{"compound": "Nb₁₂Al₁₃Co", "space_group": "P1", "system": "middle dopant pair", "method": "r²SCAN+SOC", "mean density of states in a window of roughly ±0.4 eV centred on EF [states/eV per atom]": 0.530}
{"compound": "Ta₂GaC MAX phase", "system": "lithium substituting for tantalum, substituted fraction x = 1/16", "method": "HSE06 hybrid DFT", "mean density of states in a window of roughly ±0.4 eV centred on EF [states/eV per atom]": 0.256}
{"compound": "RaCrS₂", "space_group": "P4/nmm", "method": "GGA-PBEsol", "mean density of states in a window of roughly ±0.4 eV centred on EF [states/eV per atom]": 0.229, "DOS spin polarization near EF [%]": 65.92, "maximum atom-resolved spin moment [Bohr magnetons]": 3.279}
{"compound": "ZrNi₃Ge₂", "space_group": "P6₃/mmc", "system": "titanium substituting for zirconium, substituted fraction x = 1/6", "method": "BLYP", "mean density of states in a window of roughly ±0.4 eV centred on EF [states/eV per atom]": 0.665}
{"compound": "MgPt2In", "space_group": "P4/mmm", "system": "Ag substituting for Pt, 1 in 16", "method": "r2SCAN meta-GGA", "mean density of states in a window of roughly ±0.4 eV centred on EF [states/eV per atom]": 0.323}
{"compound": "TaW₅Mo₂", "space_group": "I4/mmm", "system": "neutral molybdenum-on-tungsten antisite (next to 8 W), 32-atom supercell", "method": "r²SCAN+SOC", "mean density of states in a window of roughly ±0.4 eV centred on EF [states/eV per atom]": 0.401}
{"compound": "HfTaAl₄", "space_group": "F4̄3m", "system": "neutral vacancy on the hafnium sublattice, 48-atom supercell", "method": "optPBE-vdW", "mean density of states in a window of roughly ±0.4 eV centred on EF [states/eV per atom]": 0.416}
{"compound": "NdCrO₄", "space_group": "I4₁/amd", "method": "GGA-PBEsol", "mean density of states in a window of roughly ±0.4 eV centred on EF [states/eV per atom]": 1.259, "DOS spin polarization near EF [%]": 98.02, "maximum atom-resolved spin moment [Bohr magnetons]": 2.927, "experimental value": "ordered moment 0.66 μB (for Cr, at 2 K, by neutron diffraction, on a powder)"}
{"compound": "Pd₁₂CuSn₃", "space_group": "P4/mmm", "system": "bismuth substituting for tin (site 1 of 2), substituted fraction x = 1/6", "method": "vdW-DF3-opt2", "mean density of states in a window of roughly ±0.4 eV centred on EF [states/eV per atom]": 0.694}
{"compound": "HfZrAu₂", "space_group": "P4mm", "method": "vdW-DF3-opt2", "mean density of states in a window of roughly ±0.4 eV centred on EF [states/eV per atom]": 0.515}
{"compound": "LaPt₆Ga₄", "space_group": "P6̄m2", "system": "silicon substituting for gallium (9-fold site), substituted fraction x = 1/12", "method": "GGA-PBEsol", "mean density of states in a window of roughly ±0.4 eV centred on EF [states/eV per atom]": 0.412}
{"compound": "In₅Bi₂Te", "space_group": "Fmm2", "system": "neutral vacancy on the indium sublattice (next to 4 In and 1 Te), 32-atom supercell", "method": "BEEF-vdW", "mean density of states in a window of roughly ±0.4 eV centred on EF [states/eV per atom]": 0.432}
{"compound": "Mg₂Sc₂Ag₃", "space_group": "R3̄m", "system": "tungsten substituting for scandium, substituted fraction x = 1/8", "method": "r²SCAN-L", "mean density of states in a window of roughly ±0.4 eV centred on EF [states/eV per atom]": 0.659}
{"compound": "A15 V3Sb", "space_group": "Pm-3n", "system": "Bi substituting for Sb, 1 in 8", "method": "optB88-vdW", "mean density of states in a window of roughly ±0.4 eV centred on EF [states/eV per atom]": 0.874}
{"compound": "UV₂O₆", "space_group": "P3̄1m", "system": "iron substituting for vanadium, substituted fraction x = 1/6", "method": "GGA-PBEsol", "remark": "doubtful", "mean density of states in a window of roughly ±0.4 eV centred on EF [states/eV per atom]": 0.848, "DOS spin polarization near EF [%]": 54.73}
{"compound": "ScNi₅Ga₇", "space_group": "C2", "system": "neutral scandium-on-gallium antisite (next to 5 Ga, 5 Ni and 2 Sc), 26-atom supercell", "method": "DFT-LDA", "mean density of states in a window of roughly ±0.4 eV centred on EF [states/eV per atom]": 0.527}
{"compound": "MgNi4Zn", "space_group": "F-43m", "method": "optB86b-vdW", "mean density of states in a window of roughly ±0.4 eV centred on EF [states/eV per atom]": 0.940}
{"compound": "Nb₂Ru₃Ni₃Al₄", "space_group": "P1", "system": "neutral niobium-on-ruthenium antisite (site 1 of 3), 36-atom supercell", "method": "r2SCAN meta-GGA", "mean density of states in a window of roughly ±0.4 eV centred on EF [states/eV per atom]": 0.482}
{"compound": "EuCoRuSi₂", "space_group": "I4̄m2", "method": "PBEsol+SOC", "mean density of states in a window of roughly ±0.4 eV centred on EF [states/eV per atom]": 1.442, "maximum atom-resolved spin moment [Bohr magnetons]": 6.354, "largest single-atom μ_orb (magnitude) [Bohr magnetons]": 0.516}
{"compound": "Pd13Te3", "space_group": "Fd-3m", "method": "r²SCAN+SOC", "mean density of states in a window of roughly ±0.4 eV centred on EF [states/eV per atom]": 0.585}
{"compound": "ZrNb3V8", "space_group": "P3m1", "system": "Ta substituting for V (site 2 of 4), 1 in 24", "method": "TASK", "mean density of states in a window of roughly ±0.4 eV centred on EF [states/eV per atom]": 1.077}
{"compound": "CaPd2GeSi", "space_group": "P4/nmm", "system": "neutral Ca vacancy, 30-atom cell", "method": "optB88-vdW", "mean density of states in a window of roughly ±0.4 eV centred on EF [states/eV per atom]": 0.500}
{"compound": "Sr8PtBi5", "space_group": "I-4", "system": "neutral Sr interstitial, 28-atom cell", "method": "r²SCAN+SOC", "mean density of states in a window of roughly ±0.4 eV centred on EF [states/eV per atom]": 0.129}
{"compound": "Sr₃Cu₄As₄", "space_group": "P3̄m1", "system": "lanthanum substituting for strontium (site 2 of 2), substituted fraction x = 1/9", "method": "r²SCAN+rVV10", "mean density of states in a window of roughly ±0.4 eV centred on EF [states/eV per atom]": 0.343}
{"compound": "Y2IrNiB2N2", "space_group": "P-4m2", "system": "neutral Y interstitial, 32-atom cell", "method": "TASK", "mean density of states in a window of roughly ±0.4 eV centred on EF [states/eV per atom]": 0.270}
{"compound": "Ba3ScTi2O9", "space_group": "P-3m1", "system": "neutral N interstitial, 30-atom cell", "method": "SOGGA", "mean density of states in a window of roughly ±0.4 eV centred on EF [states/eV per atom]": 0.017, "net magnetic moment of the simulation cell (spin only) [Bohr magnetons]": 1, "maximum atom-resolved spin moment [Bohr magnetons]": 0.399}
{"compound": "TaSnSSe₃", "system": "bismuth substituting for selenium (next to 1 Sn and 2 Ta) in a sheet, Bi doping level: 16.7%", "method": "AM05", "mean density of states in a window of roughly ±0.4 eV centred on EF [states/eV per atom]": 0.272}
{"compound": "Cu₂CdGeSe₂Te₂", "space_group": "Fmm2", "method": "GGA-PBEsol", "mean density of states in a window of roughly ±0.4 eV centred on EF [states/eV per atom]": 0.146, "VRH shear modulus G [GPa]": 22.20, "E_VRH [GPa]": 59.18, "Poisson's ratio (Hill)": 0.333}
{"compound": "Mg₅RhAg", "space_group": "P4/mmm", "system": "gold substituting for silver, substituted fraction x = 1/4", "method": "r2SCAN meta-GGA", "mean density of states in a window of roughly ±0.4 eV centred on EF [states/eV per atom]": 0.385}
{"compound": "CoAg", "space_group": "P3̄m1", "system": "iron substituting for cobalt (3-fold site), Fe doping level: 25%", "method": "WC", "mean density of states in a window of roughly ±0.4 eV centred on EF [states/eV per atom]": 0.982, "DOS spin polarization near EF [%]": -65.25, "net magnetic moment of the simulation cell (spin only) [Bohr magnetons]": 7.864, "maximum atom-resolved spin moment [Bohr magnetons]": 2.686}
{"compound": "AlB2-type VB₂", "system": "molybdenum substituting for vanadium, substituted fraction x = 1/8", "method": "DFT-LDA", "mean density of states in a window of roughly ±0.4 eV centred on EF [states/eV per atom]": 0.378}
{"compound": "Ti2Pd2InGa", "space_group": "P-6m2", "method": "r²SCAN+SOC", "mean density of states in a window of roughly ±0.4 eV centred on EF [states/eV per atom]": 0.696}